Simulation summary

Rh₁₄Sr₅B₁₀(115) slab (space group #69) by the study of adsorption in HSE06 (starting from r²SCAN's structures) → adsorption energy of CO by HSE06 -2.134 eV
GaFe₂YC (space group #63) by DFT (PBEsol) → largest atomic moment 1.24 μB, magnetisation 0.00 T, size of the spin polarisation at Fermi level 0.00 %, lead of parallel spins over the best other order -28 meV per magnetic atom
Gd₄O₄Se₃ (space group #38) by r2SCAN meta-GGA → theoretical band gap 1.56 eV; vs observed: Gd4O4Se3 (C2/m): band gap 1.46 eV (powder, diffuse reflectance)
La₃CsO₅ (space group #62) by HSE06 hybrid DFT → theoretical band gap 4.94 eV
CuGa2AsTe2 (space group I-4m2), (116) surface by r²SCAN+rVV10 → surface energy 0.59 J/m2
Y5CS4 (space group I4/m) by r²SCAN+rVV10 → bulk modulus 102 GPa
CuV₂O₆ (copper metavanadate) (space group #2) by r²SCAN+U (remark: the magnetic order is undecided) → net moment 0.11 μB/atom
MnSeO₃ (manganese selenite) (space group #14) by r²SCAN+U → net moment 0.00 μB/atom
Al5Sb3Te3 (space group Cm) by derived from HSE06, and from the study of doping limits (r²SCAN+rVV10, against HSE06's band edges) → span between the two doping limits 1.02 eV
TaSn₇Pb₈Te₁₆ (space group #8) by r²SCAN+rVV10 → net moment 0.09 μB/atom
PtYGd (space group #62) by r2SCAN meta-GGA → net moment 0.00 μB/atom
Ni₇ZnBa₈F₃₂ (space group #1) by r²SCAN+U → density 5.17 g/cm³, energy above competing phases 2 meV/atom
m-Ni₄B₃(001) slab, nonmagnetic calculation by RPBE → surface energy 1.71 J/m2
InGa2AlO6 (space group C2/c) by DD-RSH-CAM with spin-orbit coupling → theoretical band gap 5.43 eV
CaLi₂O₂ (space group #164), gap: HSE06, wavelength: 589, thickness: 500 by r2SCAN meta-GGA → theoretical Kane energy of the transition across the least direct gap 5.36 eV
Zr₄ScN₄ (space group #87) by RPBE (remark: −2.99 eV on another face) → adsorption energy of N by RPBE -3.40 eV
K₄SnO₄ (potassium orthostannate) (space group #2) by r2SCAN meta-GGA → density 3.13 g/cm³, energy above competing phases -99 meV/atom, cohesive energy 3.68 eV/atom; vs observed: density 3.12 g/cm³
Cu (copper) (space group #225), (111)-oriented surface by r2SCAN meta-GGA → adsorption energy of H by r2SCAN -0.298 eV
Na₅UO₂(HSO₄)(SO₄)₃·H₂O (space group #2) by HSE06 hybrid DFT → theoretical least direct gap 3.95 eV, theoretical band gap with spin-orbit coupling 3.73 eV
Nb2MoO6 (space group P-31m) by HSE06 hybrid DFT → theoretical band gap 0.88 eV
Sn₂Ba₃O₇ (space group #139) by HSE06 hybrid DFT → theoretical band gap 3.54 eV
SmAuPb (space group P63/mmc) by r2SCAN meta-GGA (remark: 4f moments left out) → net moment 0.00 μB/atom
LiYS2 (space group R-3m) by r²SCAN+rVV10 → theoretical least direct gap 3.34 eV
ReGe₂(401̄) slab (space group #12) by r2SCAN meta-GGA → surface energy 1.62 J/m2